Simulation summary

| compound | space group | system | functional | result | experiment |
|---|---|---|---|---|---|
| CaMnSe2O8 | C2/m, no. 12 | - | GGA-PBEsol | lowest optical phonon at the zone centre (negative if imaginary) 50.99 cm⁻¹ | - |
| HfPd2Au | I4/mmm | - | PET-OMat-S (machine-learned potential) | lowest optical phonon at the zone centre (negative if imaginary) 96.24 cm⁻¹ | - |
| YLa | P-6m2, no. 187 | - | PET-OMat-S (machine-learned potential) | lowest optical phonon at the zone centre (negative if imaginary) 55.36 cm⁻¹ | - |
| Pd4Sn | Cmmm | - | PET-OMat-S (machine-learned potential) | lowest optical phonon at the zone centre (negative if imaginary) 102.3 cm⁻¹ | - |
| SrRh2GeP | I4mm | - | PET-OMAD-S (machine-learned potential) | lowest optical phonon at the zone centre (negative if imaginary) 123.4 cm⁻¹ | - |
| Ga2InAsSb2 | Imm2, no. 44 | uniaxially strained by +3% along [001] | PET-MAD-S 1.6 (machine-learned potential) | lowest optical phonon at the zone centre (negative if imaginary) 50.78 cm⁻¹ | - |
| Lu2OSeF2 | R-3m | +1% biaxial strain in the (11-20) plane | GGA-PBEsol | lowest optical phonon at the zone centre (negative if imaginary) 50.54 cm⁻¹; mean electronic relative permittivity 5.108; long-wavelength refractive index (mean over directions) 2.260 | - |
| LaLuCu2O2Te2 | P4mm, no. 99 | - | r²SCAN | lowest optical phonon at the zone centre (negative if imaginary) 36.18 cm⁻¹; mean electronic relative permittivity 8.292; long-wavelength refractive index (mean over directions) 2.880 | - |
| Rb2PdH6 | Fm-3m, no. 225 | at 3 GPa | PBEsol+D3(BJ) | lowest optical phonon at the zone centre (negative if imaginary) 96.66 cm⁻¹; mean electronic relative permittivity 3.207; long-wavelength refractive index (mean over directions) 1.791; birefringence (extraordinary less ordinary index) 0.000 | - |
| HgB2C8N8 | P-3m1, no. 164 | - | HSE06+D3 | lowest optical phonon at the zone centre (negative if imaginary) 40.87 cm⁻¹ | - |
| ZnAgAsO4 | Cmcm, no. 63 | - | GGA-PBEsol | lowest optical phonon at the zone centre (negative if imaginary) 27.55 cm⁻¹ | - |
| GaAl5As5Sb | P3m1, no. 156 | - | PET-OMat-S (machine-learned potential) | lowest optical phonon at the zone centre (negative if imaginary) 40.68 cm⁻¹; mean lattice thermal conductivity at 300 K 24.17 W/(m K); lattice thermal conductivity across the c axis at 300 K 28.63 W/(m K); lattice thermal conductivity along the c axis at 300 K 15.24 W/(m K); mean lattice thermal conductivity at 300 K with a single isotope of each element 24.35 W/(m K) | - |
| NbRuAl2 | P4/mmm, no. 123 | - | HSE06 | lowest optical phonon at the zone centre (negative if imaginary) 141.9 cm⁻¹ | - |
| chalcopyrite ZnSnP2 | I-42d | - | r²SCAN | lowest optical phonon at the zone centre (negative if imaginary) 86.20 cm⁻¹; mean lattice thermal conductivity at 300 K 37.96 W/(m K); lattice thermal conductivity across the c axis at 300 K 37.43 W/(m K); lattice thermal conductivity along the c axis at 300 K 39.01 W/(m K); mean lattice thermal conductivity at 300 K with a single isotope of each element 43.49 W/(m K) | thermal conductivity = 4.2 W/(m K) (polycrystal, 300 K, flash thermal diffusivity) |
| RuAgO4 | I-4, no. 82 | - | GGA-PBEsol | lowest optical phonon at the zone centre (negative if imaginary) 72.52 cm⁻¹ | - |
| TaNi2Ag | P4/mmm, no. 123 | at the lattice parameters of VNi2Ag | GGA-PBEsol | lowest optical phonon at the zone centre (negative if imaginary) 113.2 cm⁻¹ | - |